HSE predicts that Li2MgBeH6 in P-1 has a calculated bandgap energy of 4.19 eV.

r2SCAN+rVV10 gives orthorhombic KOH·2H2O in Pmm2, #25 a calculated bandgap energy of 5.05 eV.

HSE predicts that Cu2ZnSnSe2S2 in Fmm2 has a calculated bandgap energy of 0.83 eV.

r2SCAN+rVV10 gives rhombohedral Cl6 Cu1 K1 Pt1 in R3, #146 a calculated bandgap energy of 0.61 eV.

GW (G0W0 from r2SCAN) predicts that PbBiTe2Br in P63mc (start: r²SCAN) has a calculated bandgap energy of 1.87 eV.

GGA-PBE predicts that monoclinic thallium hafnium bromide in P2_1/c, #14 (spin-restricted) has a calculated bandgap energy of 3.06 eV.

r²SCAN predicts that cubic potassium hexafluoroantimonate has a calculated bandgap energy of 6.31 eV.

DD-r2SCANH with spin-orbit coupling gives CdSnSBr2 in Cmcm a calculated bandgap energy of 3.49 eV. Experimentally, CdSnSBr2 (orthorhombic) has a band gap of 2.72 eV.

r2SCAN+rVV10 gives monoclinic La3 Pb1 Se3 in C2, #5 a calculated bandgap energy of 0.13 eV.

r²SCAN predicts that tetragonal Ga2 Ir9 Mn8 in P4mm, #99 has a calculated bandgap energy of 0.00 eV.

HSE predicts that CuZn2AlSe4 in P-42c has a calculated bandgap energy of 2.23 eV.

r²SCAN gives tetragonal Ag3 Mn4 Y1 in P4/mmm, #123 a calculated bandgap energy of 0.00 eV.

HSE06 with spin-orbit coupling predicts that trigonal Bi1 Cs3 Pb3 Sb2 in P3m1, #156 has a calculated bandgap energy of 0.07 eV.

r²SCAN gives triclinic chromium(II,III) fluoride in P-1, #2 a calculated bandgap energy of 1.94 eV.

HSEsol predicts that Cs2Hg6S7 in P42nm has a calculated bandgap energy of 1.43 eV. Experimentally, it has a band gap of 1.65 eV.

r²SCAN predicts that VWSi in Pnma has a calculated bandgap energy of 0.00 eV.

HSE gives hexagonal I1 S4 Ta1 Tl4 in P6_3, #173 a calculated bandgap energy of 2.60 eV.

HSE predicts that HfSnCl6 in P-31c has a calculated bandgap energy of 3.09 eV.

HSE gives rhombohedral Hg3 I2 S2 in R-3m, #166 a calculated bandgap energy of 2.81 eV. As measured, Hg3 I2 S2 (Imma) has a band gap of 2.25 eV (powder, 298 K, UV-vis diffuse reflectance).

r²SCAN predicts that triclinic K3 Mo2 Np1 O10 in P-1, #2 has a calculated bandgap energy of 1.92 eV.

HSE gives monoclinic niobium oxytriiodide in C2, #5 a calculated bandgap energy of 1.56 eV.

HSE predicts that monoclinic As1 Cl1 Ir1 Te2 in P2_1, #4 has a calculated bandgap energy of 0.99 eV.

r2SCAN+rVV10 predicts that trigonal B2 F2 Hg1 Ti2 in P-3m1, #164 has a calculated bandgap energy of 0.00 eV.

r²SCAN gives rhombohedral F6 I1 Tl1 in R3, #146 a calculated bandgap energy of 4.42 eV.